Calculated properties

Na<sub>3</sub>MoO<sub>4</sub>Cl [P4/nmm, tetragonal] (at the r²SCAN equilibrium geometry) was studied in HSE06 hybrid DFT, where its calculated least direct gap equals 5.91 eV. Measurements on Hg7InS6Cl5 (triclinic) find a band gap of 2.54 eV. Within HSEsol, Hg<sub>7</sub>InS<sub>6</sub>Cl<sub>5</sub> [P-1, triclinic] is found to have a calculated band gap of 2.56 eV. As measured, HfPtSn (F-43m) has a = 6.31 Å (diffraction). half-Heusler HfPtSn was studied in B3LYP, where its lattice constant a equals 6.414 Å. Measurements on B6O (R-3m) find a = 5.367, c = 12.325 Å. Within r2SCAN+D3, B<sub>6</sub>O [R-3m, rhombohedral] is found to have a lattice constant a of 5.359 Å and a lattice constant c of 12.236 Å. In the lab, BaSnS2 (P21/c) shows a = 6.092, b = 12.162, c = 6.246 Å (monoclinic, P21/c setting, powder XRD, on the paper's own axes). Within SCAN, BaSnS2 [P21/c] is found to have a lattice constant a of 6.125 Å, a lattice constant b of 12.302 Å, a lattice constant c of 6.294 Å and a cell angle β of 96.34 degrees. Experimentally, CoS2 (Pa-3) has a bulk modulus of 118.3 GPa (cattierite, single crystal, isothermal, linear P-V fit to 3.6 GPa, static compression). CoS<sub>2</sub> [Pa-3, cubic] was studied in vdW-DF3-opt2, where its bulk modulus equals 121 GPa. Measurements on Ti3SiC2 (P63/mmc) find a longitudinal speed of sound of 9100 m/s (312 MAX phase), a transverse speed of sound of 5.61 km/s (polycrystal) and a Debye temperature of 804 K (polycrystal, from elastic constants). Within r2SCAN meta-GGA, Ti<sub>3</sub>SiC<sub>2</sub> [P6<sub>3</sub>/mmc, hexagonal] is found to have a longitudinal speed of sound of 9.31 km/s, a transverse speed of sound of 5.73 km/s and a Debye temperature of 821 K. Experiment gives YbS (Fm-3m) a volume of 22.87 Å³/atom (diffraction). Within r2SCAN meta-GGA, NaCl-type YbS is found to have a volume of 21.4 Å³/atom. In the lab, Y2S3 (P21/m) shows a band gap of 2.58 eV (monoclinic). Within DD-RSH-CAM with spin-orbit coupling, δ-Y<sub>2</sub>S<sub>3</sub> [P2<sub>1</sub>/m, monoclinic] (at the r²SCAN equilibrium geometry) is found to have a calculated band gap of 2.79 eV. In the lab, MoSe2 (P63/mmc) shows a bulk modulus of 45.7 GPa (2H, high-pressure X-ray diffraction). Within r2SCANh, Reuss's bound, as under hydrostatic pressure, 2H-MoSe<sub>2</sub> [P6<sub>3</sub>/mmc, hexagonal] is found to have a bulk modulus of 18 GPa. As measured, Ag2SO4 (Fddd) has a = 5.796, b = 10.224, c = 12.667 Å (diffraction, on the paper's own axes). Within vdW-DF2, orthorhombic Ag2SO4 [Fddd] is found to have a lattice constant a of 5.844 Å, a lattice constant b of 11.304 Å and a lattice constant c of 12.818 Å. Experimentally, PbBi2S4 (Pnma) has a bulk modulus of 51 GPa (galenobismutite, single crystal, third-order Birch-Murnaghan fit to 20.9 GPa, X-ray diffraction under pressure). galenobismutite (PbBi<sub>2</sub>S<sub>4</sub>) was studied in optB88-vdW, Reuss's bound, as under hydrostatic pressure, where its bulk modulus equals 46 GPa. Ba2BiInS5 [Cmc21] was studied in r2SCAN meta-GGA, where its formation energy equals -1.48 eV/atom. As measured, KCl (Fm-3m) has a C44 of 6.33 GPa (NaCl structure, single crystal, ultrasonic pulse superposition). KCl was studied in AM05, where its elastic constant C33 equals 34.6 GPa, its elastic constant C44 equals 6.7 GPa and its elastic constant C66 equals 6.7 GPa. Measurements on La2O2S (P-3m1) find a volume of 19.70 Å³/atom (diffraction). Within HSEsol, hexagonal La<sub>2</sub>O<sub>2</sub>S is found to have a volume of 19.2 Å³/atom. In experiments on Ir (Fm-3m), the shear modulus is 210 GPa (fcc, 293 K), the Young's modulus is 538 GPa (293 K), the Poisson's ratio is 0.2495 (cubic, 298 K), the C11 is 580 GPa (fcc, 298 K) and the C12 is 242 GPa (fcc, 298 K). Within revTPSS, Ir is found to have an isotropic shear modulus of 250 GPa, an isotropic Young's modulus of 619 GPa, an isotropic Poisson's ratio of 0.239, an elastic constant C11 of 656 GPa, an elastic constant C12 of 265 GPa and an elastic constant C13 of 265 GPa. Within r2SCAN+D4, Ni2NbAl [Fm-3m] is found to have a volume of 13.1 Å³/atom. As measured, Cu3Au (Pm-3m) has a volume of 13.08 Å³/atom (diffraction). Within rev-vdW-DF2, L12 Cu3Au [Pm-3m] is found to have a volume of 13.3 Å³/atom. Within BEEF-vdW, Ni2P [P-62m] is found to have a net magnetic moment of 0.00 μB/atom. Measurements on Bi2MnTe4 (R-3m) find a band gap of 0.17 eV (single crystal, 30 K, infrared interband onset). Bi<sub>2</sub>MnTe<sub>4</sub> [R-3m, rhombohedral] was studied in BEEF-vdW, where its calculated band gap equals 0.79 eV. Measurements on Tl4PbTe3 (I4/mcm) find a band gap of 0.19 eV (tetragonal, single crystal, ellipsometry / UV-vis diffuse reflectance). Within BLYP, Tl<sub>4</sub>PbTe<sub>3</sub> [I4/mcm, tetragonal] is found to have a calculated band gap of 0.41 eV. In the lab, Sn (Fd-3m) shows a volume of 34.19 Å³/atom (diffraction). alpha-Sn [Fd-3m, cubic] was studied in GGA-PBEsol, where its volume equals 35.0 Å³/atom. Experiment gives TaRh3 (Pm-3m) a volume of 14.38 Å³/atom (diffraction). Within r2SCAN meta-GGA, L12 TaRh<sub>3</sub> is found to have a volume of 14.4 Å³/atom. Experimentally, KBr (Fm-3m) has a volume of 35.69 Å³/atom (diffraction). B1 KBr was studied in HSE06 hybrid DFT, where its volume equals 36.7 Å³/atom. In the lab, YAu (Pm-3m) shows a volume of 22.54 Å³/atom (diffraction). Within BEEF-vdW, CsCl-type YAu is found to have a volume of 23.9 Å³/atom. Experimentally, Nb3Pb (Pm-3n) has a = 5.333 Å (diffraction). A15 Nb3Pb [Pm-3n] was studied in r2SCAN+D4, where its lattice constant a equals 5.342 Å. In experiments on NiAl (Pm-3m), the formation enthalpy is -118.5 kJ/mol (298 K). Within AM05, B2 NiAl [Pm-3m, cubic] is found to have a formation energy of -0.68 eV/atom. In the lab, Cu2MnIn (Fm-3m) shows a saturation moment per atom of 1 μB (moment per Mn). Within vdW-DF-cx, Heusler Cu<sub>2</sub>MnIn is found to have a net magnetic moment of 0.92 μB/atom. In experiments on RbClO3 (R3m), the volume is 17.51 Å³/atom (diffraction). RbClO<sub>3</sub> [R3m, rhombohedral] was studied in LAK, where its volume equals 16.7 Å³/atom. Experiment gives GdRh (Pm-3m) a Debye temperature of 198 K (CsCl type, polycrystal, calorimetric, heat pulse calorimetry). GdRh [Pm-3m, cubic] was studied in PBE+D3, where its longitudinal speed of sound equals 3.74 km/s, its transverse speed of sound equals 1.62 km/s and its Debye temperature equals 201 K. As measured, Y2O3 (Ia-3) has a bulk modulus of 145 GPa. cubic Y2O3 [Ia-3] was studied in rVV10, where its bulk modulus equals 140 GPa. NaSi3BO8 [P-1] was studied in rev-vdW-DF2, where its elastic constant C33 equals 115 GPa, its elastic constant C44 equals 56.1 GPa and its elastic constant C66 equals 37.0 GPa.